First-principles data

With MACE-MPA-0 (machine-learned potential), we obtain for PtCoO2 delafossite an average volume per atom of 10.9 Å³/atom.

With LDA, we obtain for the (11-20) face of ordered In0.5Ga0.5Sb0.5As0.5 (P3m1) (6.4 Å film) a calculated band gap Eg of 0.36 eV.

With LDA, we obtain for the (110) surface of CsCl-type TlI (Pm-3m) (8.9 Å film) (remark: doubtful: it includes the strain energy of another functional's geometry) an E_surf of 0.21 J/m².

With HSE06, we obtain for ordered Sn0.25Ge0.75Te0.25Se0.75 (Pm) a calculated band gap Eg of 1.07 eV.

With AM05, we obtain for a neutral vacancy on the Si sublattice (next to 2 Co and 2 Ni) in Co3NiSi8 (Cmmm) (24-atom cell, from the pure elements) (remark: doubtful: it includes the strain energy of another functional's geometry) a defect formation enthalpy ΔHf of 2.93 eV.

Calculations on a neutral O vacancy (4-fold site) in YNiO3 (Pnma) (40-atom cell, from the pure elements) with PBE yield a defect formation enthalpy ΔHf of 2.37 eV.

Calculations on the (1 0 0) face of magnesium metasilicate (C2/m) (10.3 Å film) with PBEsol yield an E_vac − E_VBM of 6.53 eV.

With PBE, we obtain for the (0 0 1) face of B33 HfNi (4.1 Å film) an E_surf of 1.90 J/m².

With PBE0@PBE, we obtain for a neutral vacancy on the O sublattice (site 2 of 4) in Si3CO8 (C2) (24-atom cell) a calculated largest Eg near the Fermi energy of 8.021 eV and a calculated energy of the lowest unoccupied state relative to the highest occupied state of 8.021 eV.

With PBEsol, we obtain for a neutral Al-on-Ga antisite (next to 1 Al and 3 Se) in a sheet of Al5Ga3Te4Se4 (32-atom cell, from the pure elements) a defect formation enthalpy ΔHf of -0.13 eV.

Calculations on the (001) surface of K3Cl2Br (Immm) (6.9 Å film) with PBE0@PBE yield a calculated minimum vertical band gap of 5.872 eV.

Calculations on W2MoSi6 (C222) with r2SCAN yield an average volume per atom of 13.3 Å³/atom.

With PBE, we obtain for the (0 0 1) face of B20 nickel monosilicide (P2_13) (9.0 Å film) a work function Φ of 4.72 eV. Experimentally, NiSi (Pnma) has a work function of 4.7 eV.

Calculations on Ba substituting for Sr in SrBe3O4 (P-62c) (1 in 6) with PET-OMat-S+D3(BJ) (machine-learned potential) yield a ΔE_sub of 0.41 eV.

With PBE+D3(BJ), we obtain for LuNbSe4 (P-6m2) (under -1% of biaxial strain in the (0001) plane) (remark: doubtful) a N(E) within ~0.4 eV of EF of 0.761 states/eV per atom.

Calculations on ordered In0.8Al0.2As (I-4m2) with PBEsol yield an a of 4.251 Å and a length of lattice vector c of 29.96 Å.

With PBEsol, we obtain for ordered In0.5Ga0.5N (Pmc2_1) an a of 3.339 Å, a unit cell dimension b of 5.844 Å, a length of lattice vector c of 5.450 Å, a density of 6.638 g/cc, an average nearest-neighbour interatomic distance of 1.999 Å and an average bond length from N to its 4 closest atoms of 2.055 Å.

Calculations on a 2D slab of ordered W0.5Mo0.5Se2 (Pmmn) (1 layer) with revPBE yield a calculated band gap Eg of 1.52 eV. Measurements on W0.5Mo0.5Se2 (monolayer, P63/mmc) find an optical gap of 1.65 eV (monolayer, 12 K, photoluminescence).

Calculations on the (11-20) surface of Li3Ga2 (R-3m) (8.7 Å film) with PBEsol yield a work function Φ of 3.81 eV.

Calculations on a (100)-cut slab of manganese phosphide (about 8 Å thick, with As for the outermost P) with LDA yield a N(E) within ~0.2 eV of EF of 0.860 states/eV per atom, a spin polarization near EF of -6.52 % and a highest spin magnetic moment among all atomic sites of 2.740 μB.

With PET-OMat-S (machine-learned potential), we obtain for P substituting for S in gold(I) sulfide (Pn-3m) (1 in 8) a ΔE_sub of 0.58 eV.

With PBE+D3(BJ), we obtain for a 2D slab of Re3Se4Cl (P-1) (1 layer) an energy of cleavage of 0.44 J/m².

Calculations on CuRh2Se4 (I4_1/amd) with r2SCAN yield an a of 7.286 Å and a length of lattice vector c of 10.30 Å.

With AM05, we obtain for a neutral Al antisite on the Sb site (site 2 of 6) in InAl2Sb3 (P3m1) (36-atom cell, from the pure elements) (remark: doubtful: it includes the strain energy of another functional's geometry) a defect formation enthalpy ΔHf of 1.84 eV.